Simulation summary

At the PBEsol level, orthorhombic Ir-Fe-Pd compound Ir3Fe3Pd (Cmcm, orthorhombic) (at 6 GPa) shows a volume per atom of 12.7 Å3/atom. As measured, unstrained ZnS (phase not stated) has an electron mass of 0.27 m_e (300 K, zincblende and wurtzite not distinguished). At the LDA level, 15R-ZnS (+3% biaxial strain in the (0001) plane) shows a m_e* of 0.16 m_e. At the rev-vdW-DF2 level, rhombohedral manganese bromide (MnBr3) (R-3, rhombohedral) (spins ferromagnetic) shows a net spin moment of 1.00 μB/atom. According to N12, Ta11Mn (Cmmm) has a volume per atom of 17.1 Å3/atom. At the MACE-MPA-0 (machine-learned potential) level, In3NbO7 (C2221) shows a volume per atom of 13.1 Å3/atom. In the lab, C15H10O2 (P-1) shows a = 3.89, b = 9.384, c = 14.852 Å (single crystal, 296 K, single-crystal X-ray diffraction, on the paper's own axes). At the r²SCAN+D3(BJ) level, triclinic C15H10O2 (P-1, triclinic) shows a lattice parameter along the a axis of 3.755 Å, a lattice parameter b of 9.293 Å, a c of 14.74 Å, a theoretical density of 1.480 g/cm^3 and a nearest-neighbor distance averaged over all atoms of 1.148 Å. At the PBEsol level, trigonal Sr3Al3Ge2TaO14 (P321, trigonal) (on the lattice of Sr3Ga3Ge2TaO14) shows a m_e* of 0.44 m_e. According to MACE-MPA-0+D3(BJ) (machine-learned potential), rhombohedral ordered Mg0.2Zn0.8Se0.8Te0.2 (R3m, rhombohedral) has a formation energy of -0.67 eV per atom. According to r2SCAN, orthorhombic SnSi2O6 (C222, orthorhombic) has a m_e* of 0.62 m_e. According to r2SCAN, orthorhombic Ti-Co-Cu compound Ti5Co6Cu (Immm, orthorhombic) (+1.5% uniaxial strain along [001]) has a lattice parameter along the a axis of 4.053 Å, a lattice parameter b of 6.030 Å, a c of 12.22 Å, a theoretical density of 7.298 g/cm^3, a nearest-neighbor distance averaged over all atoms of 2.480 Å and a shortest center-to-vertex distance in the Ti coordination polyhedron of 2.446 Å. At the SevenNet-0 (machine-learned potential) level, TlNbF8 (Amm2) shows a modulus of rigidity (Hill average) of 16.84 GPa, an E_Hill of 43.08 GPa, a VRH Poisson's ratio of 0.279, a longitudinal acoustic velocity (polycrystalline average) of 3.293 km s⁻¹, an aggregate shear-wave velocity V_S of 1.823 km s⁻¹ and a θ_D from the mean sound velocity of 246.7 K. At the r²SCAN+rVV10 level, alpha-TiAu (+1.5% biaxial strain in the (110) plane) shows a DOS within ~0.2 eV of E_F of 0.504 states/eV per atom and a ⟨v_F⟩ of 4.201 10⁵ m/s.